Calculated properties

With derived from a Pourbaix diagram (r2SCAN+U, with tabulated energies of ions and oxides), we obtain for CoTeO4 (space group P21/c) a maximum aqueous decomposition free energy per cobalt atom between 1.23 and 1.8 V at pH 0 of 0.56 eV.
With derived from a Pourbaix diagram (r2SCAN+U, with tabulated energies of ions and oxides), we obtain for Co2TaWO8 (space group P2, no. 3) a maximum aqueous decomposition free energy per cobalt atom between 1.23 and 1.8 V at pH 0 of 0.95 eV.